Simulation summary

## (010) ordered Sr0.6Ca0.4O surface (#12), d_slab = 7.0 Å
SevenNet-0+D3(BJ) (machine-learned potential) results
E_surf: 1.35 J m-2

## (001) Ta3Ge4Si2 surface (#21), d_slab = 13.4 Å
DFT-PBE results
remark: doubtful: it includes the strain energy of another functional's geometry
E_surf: 1.68 J m-2

## (010) LiCoF4 surface (#14), d_slab = 4.8 Å
hybrid DFT (HSE06) results
remark: not the ground state
magnetic moment per atom: 0.67 μB per atom

## NbMoB4 (#191)
DFT-PBE results
computed band gap: 0.00 eV

## Sb2Se2Te (R3m)
r2SCAN+rVV10 results
computed band gap: 0.31 eV

## LiGaS2 (R3m), neutral Ga interstitial, 28-atom cell, from the pure elements
PBE+D3(BJ) results
remark: doubtful: it includes the strain energy of another functional's geometry
formation energy E_f: 1.08 eV

## GeSiCSn (R3m), (11-20) surface, 3.7 Å film
DFT-PBEsol results
E_surf: 0.94 J m-2

## rock-salt BaTe (#225)
GLLB-SC results
electron effective mass: 0.37 m_0

## SnSi3H, two-dimensional structure, F substitution at the outermost H sites
HSE03 results
computed band gap: 1.17 eV

## CuPt-type In0.5Ga0.5P
DFT (r2SCAN) results
computed band gap: 1.08 eV
measured: band gap = 1.85 eV (CuPt-ordered, 298 K, ordered alloy, smallest gap observed)

## (10-10) Al6As5P surface (#157), d_slab = 12.0 Å
AM05 results
E_vac − E_CBM: 3.82 eV

## (11-20) InBP2 surface (#160), d_slab = 9.1 Å
r2SCAN+SOC results
E_vac − E_CBM: 4.44 eV

## hexagonal MgB2, aluminum at the boron position (Al_B), 1/16 substitution
DFT (r2SCAN) results
electronic density of states near the Fermi level (within about 0.4 eV): 0.218 states/eV per atom

## ordered CoAgSi0.5Ge1.5 (#6)
DFT-PBE results
V/N: 15.7 A^3/atom

## In2Te3 (R-3m), sheet, 2 layers
PBE+D3(BJ) results
electronic density of states near the Fermi level (within about 0.2 eV): 0.355 states/eV per atom

## chalcopyrite MgSiN2 (I-42d), (110) surface, 8.1 Å film
HSE06@PBE results
computed minimum vertical band gap: 3.989 eV
measured: MgSiN2 (Pna21): smallest direct gap = 6.35 eV (film, optical transmittance)